α-germanium monoselenide (Pnma), +1% axial strain in the [010] direction by r²SCAN+rVV10 → lowest Γ-point phonon frequency excluding acoustic modes (imaginary reported as negative) 32.40 cm^-1
BeZn3SeS3 (Pmm2) by r2SCAN → total (electronic + ionic) dielectric constant 8
Ti₂Nb₂Ru (R-3m) by PBEsol → elastic stiffness c33 249.0 GPa, elastic stiffness c44 54.29 GPa, highest zone-center phonon frequency of the computed cell 272.3 cm^-1, ν (Hill average) 0.370, longitudinal acoustic velocity (polycrystalline average) 5.543 km s⁻¹, transverse wave speed c_T in a polycrystalline solid 2.519 km s⁻¹
LiPd₅As (P4/mmm) by HSE06 → lowest Γ-point phonon frequency excluding acoustic modes (imaginary reported as negative) 83.28 cm^-1
SrLi₂GeS₂Se₂ (C2), under biaxial strain of +2% in the (001) plane by PET-OMat-S+D3(BJ) (machine-learned potential) → strain energy per atom 4.369 meV per atom, mean in-plane stress (negative in compression) 1.560 GPa
VMoNbS₆ (Cm), (001) biaxial strain, ε_∥ = +2%, ε_⊥ = 0 by r²SCAN+D3(BJ) (remark: without LO-TO splitting) → highest Γ-point phonon frequency 411 cm^-1
PtAl₃ (Cmcm) by PBEsol → atomic volume 15 Å^3/atom
SiO2 (I-42d) by r²SCAN+D3(BJ) → atomic volume 14 Å^3/atom; vs lab value: SiO2 (P3221): volume 12.57 Å³/atom (diffraction)
ZrSn₂O₆ (P-31m) by PBEsol → directionally averaged long-wavelength refractive index 2.180, birefringence n_∥ − n_⊥ relative to the optic axis -0.050
LiSrIrH₆ (F-43m) by mBEEF → average electron effective mass 0.55 mₑ
La₂Co₄B₂SiGe (Amm2) by PET-OMat-S (machine-learned potential) → G_Hill 66.25 GPa, VRH Young's modulus 166.4 GPa, highest zone-center phonon frequency of the computed cell 577.0 cm^-1, alloy formation enthalpy from the I4mm parent compounds LaCo₂BGe and LaCo₂BSi 1.881 meV per atom, ν (Hill average) 0.256, longitudinal acoustic velocity (polycrystalline average) 5.387 km s⁻¹
LaGe₂TaO₈ (I-4m2) by PET-OMat-S (machine-learned potential) → bulk modulus 169 GPa
In2Al3As3Bi2 (Imm2) by PBEsol → lowest Γ-point phonon frequency excluding acoustic modes (imaginary reported as negative) 18.65 cm^-1, average κ_L at 300 K 3.731 W m-1 K-1, average κ_L at 300 K (isotopically pure) 3.732 W m-1 K-1
Fr2CdH4 (I4/mmm) by r2SCAN (remark: without LO-TO splitting) → highest Γ-point phonon frequency 1093 cm^-1
Ti₃Zr (Cmmm), with the lattice vectors of Sc₃Zr by r²SCAN+rVV10 (remark: doubtful) → net magnetization 0.2 μ_B/atom
Sn₂SSe (I4₁/amd) by r2SCAN → heat of formation -0.4 eV atom⁻¹
K2CuIrH6 (P-3m1) by HSE06 → heat of formation -0.4 eV atom⁻¹
D1a WNi₄, +2.4% axial strain in the [110] direction by HSE06 → calculated band gap 0.0 eV
Ru₂Pt (P6₃/mmc) by PET-OMAD-S (machine-learned potential) → atomic volume 14 Å^3/atom
RbNa₂CuO₂ (Pnnm) by LDA+U (remark: doubtful) → hole effective mass (harmonic mean over directions) 3.094 mₑ
CoNi₂Cu₃Sn₆ (R-3) by r2SCAN → heat of formation 0.0 eV atom⁻¹
Cu₂ZnHfSe₄ (I-4) by PBEsol → lowest Γ-point phonon frequency excluding acoustic modes (imaginary reported as negative) 48.50 cm^-1
GaAlN₂ (R3m), at a pressure of 2 GPa by HSE06 → calculated smallest direct gap 4.154 eV
Zn₃SO₂ (Pm) by LDA (remark: doubtful: it includes the strain energy of another functional's geometry) → alloy formation enthalpy from the R3m parent compounds ZnO and ZnS 100.9 meV per atom
SnSi₇ (Amm2) by SCAN0 → calculated band gap 1.5 eV
In5PAs4 (I-4m2), +1.2% biaxial strain in the (001) plane by GFN1-xTB (tight binding) → lowest Γ-point phonon frequency excluding acoustic modes (imaginary reported as negative) 15.14 cm^-1
In₅NAs₄ (Imm2) by r2SCAN → heat of formation -0.2 eV atom⁻¹
ZrS2 (P63mc) by rev-vdW-DF2 → atomic volume 23 Å^3/atom
MnFeNiGa (F-43m), at a pressure of 5 GPa by PBEsol → net magnetization 1.0 μ_B/atom; vs lab value: MnFeNiGa (F-43m) at ambient pressure: saturation moment per atom 0.8625 μB (5 K, SQUID magnetometry)
La2Zn2AsSbO2 (P4mm), +2.4% biaxial strain in the (001) plane, other dimensions held by PBEsol (remark: without LO-TO splitting) → highest Γ-point phonon frequency 379 cm^-1
Ti₄GaSn (C2/m) by PBEsol → electron-phonon resistivity at 300 K 35 micro-ohm cm
InGaAl₄P₆ (P3m1), (0001) biaxial strain, ε_∥ = -3%, ε_⊥ = 0 by MS0 → strain energy per atom 27.07 meV per atom, mean in-plane stress (negative in compression) -7.250 GPa